Computed values

GaO4RbSi (P63) by MACE-MPA-0 (machine-learned potential) → volume 16.2 Å³/atom
zirconium orthogermanate (Pmn21) by PET-OMAD-S (machine-learned potential) → volume 11.1 Å³/atom; vs experiment: ZrGeO4 (I41/a): volume = 10.41 Å³/atom (diffraction)
platinum digermanide (Pnnm) by PET-MAD-S 1.6 (machine-learned potential) → volume 17.8 Å³/atom; vs experiment: volume = 17.39 Å³/atom (diffraction)
ordered Hf0.5Ti0.5S2 (I-4m2), biaxially strained by +1.5% in the (100) plane by DFT (PBE) → volume 22.8 Å³/atom
Pb2HfSnO6 (P4mm), -1% biaxial strain in the (001) plane by PET-OMAD-S (machine-learned potential) → volume 13.7 Å³/atom
Hf2Zr2Si3Ge (Pm), +2.4% biaxial strain in the (001) plane by DFT (PBEsol) → volume 17.7 Å³/atom
Sc2InGaO6 (P1), P1 order with 50% unlike pairs by DFT (PBE) → volume 12.4 Å³/atom
full-Heusler Co2FeIn by PET-OMat-S (machine-learned potential) → volume 13.3 Å³/atom; vs experiment: volume = 11.67 Å³/atom (diffraction)
ordered Mg0.25Cd0.75S (P3m1) by MACE-MPA-0 (machine-learned potential) → volume 25.5 Å³/atom
W (Fm-3m) by PW91 → volume 16.6 Å³/atom; vs experiment: W (Im-3m): volume = 15.85 Å³/atom (298 K, diffraction)
SSe5 (P1) by rev-vdW-DF2 → volume 24.9 Å³/atom
zincblende aluminum monophosphide, at a pressure of 1.5 GPa by WC → volume 20.4 Å³/atom
ordered Hg0.5Cd0.5Se (P3m1), at a pressure of 2 GPa by rev-vdW-DF2 → volume 29.1 Å³/atom
ZrNi6Ge3Si3 (P-6m2) by PET-OMat-S (machine-learned potential) → volume 13.0 Å³/atom
CuSb4 (Ccce) by MACE-MPA-0 (machine-learned potential) → volume 25.5 Å³/atom
AgB2Li (P-6m2), at a pressure of 6 GPa by PET-OMAD-S (machine-learned potential) → volume 10.7 Å³/atom
24R-carborundum, biaxially strained by +1.6% in the (10-10) plane by PET-MAD-S 1.6 (machine-learned potential) → volume 10.6 Å³/atom; vs experiment: unstrained SiC (24-layer polytype, R3m): volume = 10.37 Å³/atom (diffraction)
L12 trinickel silicide by DFT (PBEsol) → volume 10.4 Å³/atom
α-lithium metaaluminate, +0.5% uniaxial deformation along [0001] by DFT (PBEsol) → volume 8.1 Å³/atom; vs experiment: unstrained LiAlO2 (P41212): volume = 10.43 Å³/atom (345 K, diffraction)
AlBN2 (P3m1), -1% biaxial strain in the (0001) plane by DFT (PBEsol) → volume 8.1 Å³/atom
InAl2P3 (I-4m2) by PET-OMAD-S (machine-learned potential) → volume 22.0 Å³/atom
SeTe (P63mc) by SevenNet-0 (machine-learned potential) (remark: doubtful: it relaxed to a cell whose proportions differ from the given one's by over 8%) → volume 43.3 Å³/atom
Al2O6PbTi (P4/mmm) by DFT (PBEsol) → volume 10.0 Å³/atom
CaCdZn10 (P6/mmm) by r2SCAN+rVV10 → volume 16.6 Å³/atom